First-principles data

| crystal | space group | system | observed | theory | remark | result |
|---|---|---|---|---|---|---|
| GeSe2O6 | P21/c | - | band gap 5.27 eV (powder, optical diffuse reflectance) | PBE0+D3(BJ)-ATM | - | calculated smallest direct gap 5.780 eV |
| ZrTa3Si8 | Amm2 | - | - | DFT-PBEsol | doubtful: it includes the strain energy of another functional's geometry | formation energy -0.45 eV per atom |
| Co₃RhAl₄ | #229 | (110)-plane biaxial strain: -0.75% | - | DFT-PBE | - | density 6.692 g/cm³; mean distance to the nearest neighbour 2.490 Å; shortest distance from Al to its first shell of neighbours 2.490 Å; longest distance from Al to its first shell of neighbours 2.510 Å; strain normal to the (110) plane 0.447 % |
| Al₂TeSe | #187 | +3% [112̄0]/[0001] shear strain | - | r²SCAN+D4 | doubtful | mean electron effective mass 0.48 electron masses |
| NaMgAs | P4/nmm | -2.25% biaxial strain in the (001) plane, other dimensions held | - | PBE0 | - | calculated smallest direct gap 2.608 eV |
| Ge₃Si₃N₈ | #9 | (001)-plane biaxial strain: +1.5% | - | DFT-PBE | - | lattice constant a 8.201 Å; lattice constant b 14.14 Å; lattice constant c 5.775 Å; density 4.108 g/cm³; mean distance to the nearest neighbour 1.776 Å; shortest distance from Si to its first shell of neighbours 1.737 Å |
| Li₂HfF₆ | #162 | - | - | HSE06@PBE | - | calculated smallest direct gap 10.35 eV |
| IrNiSi4 | P4/mmm | - | - | DFT-r2SCAN | - | lowest optical phonon at the zone centre (negative if imaginary) 133.1 cm⁻¹ |
| SnGeTe₂ | #31 | (010)-plane biaxial strain: -0.75% | - | DFT-r2SCAN | doubtful: the k-points may have missed a band edge, or a crossing of bands | calculated smallest direct gap 0.511 eV |
| Mn₂SeTe | #187 | (0001)-plane biaxial strain: +2.4% | Mn2SeTe (alloy, P63mc): band gap 2.7 eV (film, UV-visible optical transmission) | DFT-PBE | doubtful: the gap is so narrow that the bands may be crossed or inverted | calculated smallest direct gap 0.378 eV |
| MgZnSSe | P3m1 | at 6 GPa | - | DFT-r2SCAN | - | lattice constant a 3.887 Å; lattice constant c 12.79 Å; density 3.982 g/cm³; mean distance to the nearest neighbour 2.349 Å; shortest distance from Zn to its first shell of neighbours 2.278 Å; longest distance from Zn to its first shell of neighbours 2.394 Å |
| Cs₂GeI₆ | #225 | - | - | SevenNet-0 (machine-learned potential) | without LO-TO splitting | highest zone-center phonon frequency 129 cm⁻¹ |
| MoTe₂ | - | 2D form, +0.5% equibiaxial in-plane strain | - | DFT-PBE | - | lowest optical phonon at the zone centre (negative if imaginary) 113.9 cm⁻¹ |
| AuCu2Br3 | P3m1 | on the lattice of AuCu2Cl3 | - | DFT-PBEsol | - | mean distance to the nearest neighbour 2.275 Å; mean distance from the Br site to its first shell of neighbours 2.304 Å |
| antifluorite Mg₂C | - | -1.2% uniaxial strain parallel to [001] | - | DFT-PBEsol | - | lowest optical phonon at the zone centre (negative if imaginary) 374.6 cm⁻¹; mean electronic relative permittivity 8.700; long-wavelength refractive index (mean over directions) 2.950 |
| SnSi5C4Ge2 | P3m1 | +1.5% biaxial strain in the (10-10) plane, other dimensions held | - | rev-vdW-DF2 | - | density of states within about 0.4 eV of the Fermi level 0.172 states/eV per atom |